Computed values

At the HSE06 level, InTaO₄ [Cmcm, #63] shows a ρ of 6.658 g cm⁻³, an average distance from each atom to its closest neighbor of 1.883 Å, a lattice parameter a of 5.986 Å, a lattice constant b of 8.932 Å, a unit cell dimension c of 6.712 Å and a mean Ta-site bond distance (CN = 4) of 1.851 Å.

According to optB88-vdW, Na4IrS4 [C2/m] (remark: not the ground state; doubtful: it includes the strain energy of another functional's geometry) has a formation energy per atom of -0.81 eV/atom.

At the r2SCAN level, Mg5S2SeTe2 [C2/m] shows an electron effective mass of 0.29 m_0.

According to PET-OMat-S (machine-learned potential), Mn2CrGaO6 [R3] has an elastic tensor component C44 of 72.62 GPa, a Hill-averaged Poisson ratio of 0.301, a longitudinal sound speed in the polycrystalline material of 7.246 km/s, an aggregate shear-wave velocity V_S of 3.868 km/s and a Debye temperature from elastic constants of 587.5 K.

At the PBEsol+DMFT level, CrV2MoN4 [P-3m1] (P-3m1 order with 9% unlike pairs) shows a calculated band gap E_g of 0.00 eV.

According to r²SCAN+D3(BJ), As₂O₃ [P2₁/m, #11] has a mean As-site bond distance (CN = 3) of 1.804 Å.

According to PBEsol, BaNbSb₂ [R-3m, #166] has a formation energy per atom of -0.42 eV/atom.

At the PBEsol level, a 2D sheet of ordered Hf₀.₈Zr₀.₂Se₂ shows a harmonic mean of the directional hole effective masses of 0.164 m_0.

According to r²SCAN+rVV10, Fe₃Co₃Ni₄ [P3m1, #156] has a magnetic moment of 1.68 μ_B/atom. Measurements on Fe3Co3Ni4 (alloy, Fm-3m) find a saturation moment per atom of 1.459 μB (saturation magnetisation from 60-300 K extrapolated to 0 K).

At the r2SCAN level, La₂Zr₂O₇ [C2/m, #12] shows an electron effective mass of 0.54 m_0.

According to PBEsol, CaCu₂O₃ [Pmmn, #59] (-1.5% [100] uniaxial strain) has an atomic volume of 12.1 Å³/atom.

At the r2SCAN level, Ga₅Al₂As₄Bi₃ [R3m, #160] shows a ρ of 5.933 g cm⁻³, an average distance from each atom to its closest neighbor of 2.530 Å, a lattice parameter a of 4.215 Å, a unit cell dimension c of 72.52 Å and a mean Bi-site bond distance (CN = 4) of 2.675 Å.

According to PBEsol, Cd₂Al₃GaTe₈ [C2, #5] has an electron effective mass of 0.39 m_0.

At the HSE06 level, UGeTe [I4/mmm, #139] shows a density of states within about 0.2 eV of the Fermi energy of 0.160 states/eV per atom, a spin polarization near the Fermi level of 47.47 % and a largest on-site spin moment of 1.970 μ_B. Experimentally, UGeTe (I4/mmm) has an ordered moment of 1.5 μB (UGeTe type, for U).

At the r2SCAN level, Li₃GaTe₄ [I-42m, #121] shows a formation energy per atom of -0.61 eV/atom.

At the r²SCAN+D3(BJ) level, YB12 [Fm-3m] (on the lattice of UB12) shows a density of states within about 0.4 eV of the Fermi energy of 0.071 states/eV per atom.

At the SevenNet-0 (machine-learned potential) level, Sr₆TaO₈ [Fm-3m, #225] shows an atomic volume of 17.9 Å³/atom.

According to r2SCAN, PbCoF₄ [C2/m, #12] (remark: doubtful: two programs disagree under PBEsol) has an electron effective mass of 5.30 m_0.

According to MS2, ScGaBr₆ [Fm-3m, #225] has a calculated band gap E_g of 0.87 eV.

According to r2SCAN, HfRhPb [Pnma, #62] has a lattice parameter a of 6.947 Å, a lattice constant b of 4.267 Å, a unit cell dimension c of 8.180 Å, a ρ of 13.38 g cm⁻³, an average distance from each atom to its closest neighbor of 2.749 Å and a smallest first-neighbour distance of hafnium of 2.729 Å.

At the r2SCAN level, Sc₂MnPt₉ [I4/mmm, #139] (ordered, space group I4/mmm, 56% unlike pairs) shows a magnetic moment of 0.39 μ_B/atom.

According to PBEsol+DMFT, VRuCoGa [P4mm, #99] has a largest persistent d-electron local moment in the paramagnet of 0.479 μ_B, a maximum instantaneous local moment of a d shell of 1.822 μ_B and a quasiparticle mass renormalization of 1.571.

According to r2SCAN, ZnAl4As4Se [R3m] has a formation energy per atom of -0.67 eV/atom.

At the HSE12s level, Ag₃Bi₂ [C2/m, #12] shows a density of states within about 0.2 eV of the Fermi energy of 0.340 states/eV per atom.

At the HSE06 level, Cd₃HgS₂Se₂ [R3m, #160] (-0.8% isotropic strain within the (11-20) plane) shows a calculated band gap E_g of 1.17 eV.

According to r2SCAN, MoPd₂Cu [Fmmm, #69] has an atomic volume of 14.1 Å³/atom.

At the HSE06+D3 level, C₂₀H₁₇N₃O₃ [P1, #1] (pressure: 4 GPa) shows a lattice parameter a of 5.082 Å, a lattice constant b of 8.672 Å, a unit cell dimension c of 8.967 Å, a ρ of 1.653 g cm⁻³, an average distance from each atom to its closest neighbor of 1.134 Å and a smallest first-neighbour distance of hydrogen of 1.049 Å. In experiments on C20H17N3O3 (P1), a = 5.707, b = 8.886, c = 9.503 Å (single crystal, 293 K, single-crystal X-ray diffraction, on the paper's own axes).

According to r2SCAN, TiMoCo₆ [P-6m2, #187] has an atomic volume of 11.1 Å³/atom.

At the HSE06 level, SiTe₂ [Pa-3, #205] (-0.8% [111] uniaxial strain) shows a calculated band gap E_g of 0.00 eV.

At the LDA level, Ca₄AgSnN₂ [Amm2, #38] (remark: doubtful: it includes the strain energy of another functional's geometry) shows a formation energy per atom of -1.01 eV/atom.

According to r²SCAN-L, MgLa₃Ru [Pm-3m, #221] (lattice parameters set to MgLa₃Fe values) has a calculated band gap E_g of 0.00 eV.

According to LDA, Mn3CdGe2 [P6/mmm] has an orbital magnetic moment of the most magnetic element of 0.015 μ_B, a Hill-averaged Poisson ratio of 0.221, a longitudinal sound speed in the polycrystalline material of 5.094 km/s, an aggregate shear-wave velocity V_S of 3.049 km/s and a Debye temperature from elastic constants of 408.7 K.